MgZnAl (Imma, No. 74) by PBEsol → ρ(300 K) 9.1 μΩ cm
SrAgGa3 (I4mm) by PBEsol → lowest ω_opt(Γ) (< 0 if imaginary) 70.57 cm-1, ρ_ab (phonon-limited, 300 K) 13.47 μΩ cm, 300 K lattice-scattering resistivity along c 19.09 μΩ cm, λ_e-ph 0.472, electron mean free path at 300 K 8.775 nm
InGa₄Al₂P₇ (R3m, No. 160) by PBEsol → electron effective mass 0.39 mₑ
ScIn₂GaO₆ (P6̄m2, No. 187) by PBEsol → V/N 12.1 Å3/atom
cadmium sulphide (P3₁21, No. 152) by PBEsol (remark: doubtful: the cell's symmetry or starting geometry may have kept it from a lower structure) → V/N 21.9 Å3/atom; vs observed: CdS (F-43m): volume = 24.81 Å³/atom (diffraction)
CdAl₅ (P1̄, No. 2) by r²SCAN (remark: doubtful: the cells may differ in a second way, such as a distortion that only some of them made, so their differences needn't come from the stated change) → N(E) within ~0.2 eV of E_F 0.316 states/eV per atom
tetragonal silver cadmium iodide (I4̄2m, No. 121), (100)-plane biaxial strain: +2.4% by PBEsol → V/N 36.7 Å3/atom
ordered Cd₀.₆Hg₀.₄Se (R3m, No. 160), (101̄0)-plane biaxial strain: +1% by PBEsol → E_strained − E_unstrained 1.176 meV/atom, average in-plane normal stress (+ tensile, − compressive) 0.671 GPa
Hf₂Nb₃N₄ (P3̄m1, No. 164) by SevenNet-0 (machine-learned potential) → formation energy -1.25 eV per atom
Cu4Si (Im-3m) by PET-MAD-S 1.6 (machine-learned potential) (remark: without LO-TO splitting) → highest Γ-point phonon frequency 415 cm-1
Ga2AlB2N5 (R3m) by HSE06 → V/N 8.9 Å3/atom
PdPt₅Ag₂ (Immm, No. 71), +1.6% axial strain in the [001] direction by r²SCAN → distance from silver to the furthest atom in its first coordination sphere 2.836 Å, average strain perpendicular to the loading direction -0.570 %
La3CuNi (Cmcm) by PBEsol → V/N 24.6 Å3/atom
antifluorite magnesium silicide, -1.2% axial strain in the [001] direction by r²SCAN → E_strained − E_unstrained 1.168 meV/atom, σ (uniaxial, tension positive) -1.475 GPa
HfZr5C (Cm) by PBEsol → N(E) within ~0.4 eV of E_F 0.996 states/eV per atom, isotropic shear modulus μ (Hill approximation) 51.91 GPa, VRH Young's modulus 134.6 GPa, highest phonon frequency at q = 0 for the cell used in the calculation 562.2 cm-1, mixing energy relative to Hf₆C and Zr₆C in the P3̄1m structure 0.440 meV/atom, polycrystalline Poisson's ratio ν (Hill average) 0.296
WIr₂Cu (I4/mmm, No. 139) by PBEsol → V/N 13.8 Å3/atom
Cs2SrFeO6 (Fm-3m) by PBEsol (remark: not the ground state; doubtful) → lowest ω_opt(Γ) (< 0 if imaginary) -62.24 cm-1
Sr₃Y₂O₆ (I4/mmm, No. 139), in the unit cell of Sr₃Sc₂O₆ by r²SCAN (remark: without LO-TO splitting) → highest Γ-point phonon frequency 685 cm-1
Nb2PtS4Se2 (P3m1) by rVV10 → formation energy -0.81 eV per atom
W4S3Se5 (P3m1) by GFN1-xTB (tight binding) (remark: doubtful: it relaxed to a cell whose proportions differ from the given one's by over 8%) → V/N 18.1 Å3/atom
Ti₄RuPtSi₄ (C2/m, No. 12) by LDA (remark: doubtful: it includes the strain energy of another functional's geometry) → formation energy -0.81 eV per atom
ZnBi₂SnO₆ (R3, No. 146) by r2SCAN+D3(BJ)-ATM (remark: without LO-TO splitting) → highest Γ-point phonon frequency 647 cm-1
IrNiCu (I4mm) by OFR2 → N(E) within ~0.2 eV of E_F 1.301 states/eV per atom, Fermi-surface average of v_F 2.623 10⁵ m/s
zinc oxide, (101̄0)-plane biaxial strain: -0.75% by r²SCAN → V/N 11.7 Å3/atom; vs observed: unstrained ZnO (P63mc): volume = 11.80 Å³/atom (diffraction)